When RhCuAl4 (P4/mmm) (pressure: 2.5 GPa) is calculated with TPSS, the volume per atom is 16.1 Å^3/atom.
When Ni2HgSn (P6mm) is calculated with DFT-PBE, the volume per atom is 18.1 Å^3/atom.
We ran SevenNet-l3i5+D3(BJ) (machine-learned potential) on Cs4SnPI3 (P-6m2) (+1% strain applied along the [0001] axis) and found that its volume per atom is 54.4 Å^3/atom.
We ran PET-MAD-S 1.6 (machine-learned potential) on Ni2AgSn (Fm-3m) and found that its volume per atom is 14.5 Å^3/atom.
We ran SevenNet-0+D3(BJ) (machine-learned potential) on CuPt-ordered GaP0.5As0.5 and found that its volume per atom is 21.4 Å^3/atom.
We ran MACE-MPA-0 (machine-learned potential) on TiSnPt2S8 (C2/m) (+3.6% biaxial strain in the (001) plane) and found that its volume per atom is 22.4 Å^3/atom.
When TiNbO4 (I-4m2) (+1.5% strain applied along the [001] axis) is calculated with DFT-PBEsol, the volume per atom is 12.2 Å^3/atom.
When tantalum(III) nitride (I4_1md) is calculated with DFT-PBEsol, the volume per atom is 10.7 Å^3/atom. Measurements on TaN (P6/mmm) find a volume of 11.31 Å³/atom (diffraction).
We ran DFT-PBE on hexagonal Ni2In and found that its volume per atom is 14.2 Å^3/atom. Experimentally, it has a volume of 13.56 Å³/atom (diffraction).
We ran DFT-PBE on Ti2VMoN4 (Cm) (+1.2% (010) biaxial strain) and found that its volume per atom is 9.7 Å^3/atom.
We ran DFT (LDA) on dipalladium silicide (P-62m) (-2% (0001) biaxial strain) and found that its volume per atom is 13.5 Å^3/atom. Measurements on unstrained Pd2Si (P-62m) find a volume of 13.94 Å³/atom (diffraction).
When MnP-type nickel monosilicide (Pnma) (+1% (001) biaxial strain) is calculated with DFT-PBEsol, the volume per atom is 11.9 Å^3/atom. When unstrained NiSi (Pnma) is measured, the volume is 12.15 Å³/atom (diffraction).
When Ti2ZrMoC4 (C2/m) is calculated with MACE-MPA-0 (machine-learned potential), the volume per atom is 11.0 Å^3/atom.
We ran SevenNet-0 (machine-learned potential) on Ba4TlCdSn2 (R-3m) and found that its volume per atom is 39.0 Å^3/atom.
We ran GFN1-xTB (tight binding) on karrooite (magnesium dititanate) (Cmcm) and found that its volume per atom is 9.9 Å^3/atom. In experiments on it, the volume is 11.37 Å³/atom (diffraction).
We ran WC on Ni3Pd3Sn2 (Pm) and found that its volume per atom is 14.3 Å^3/atom.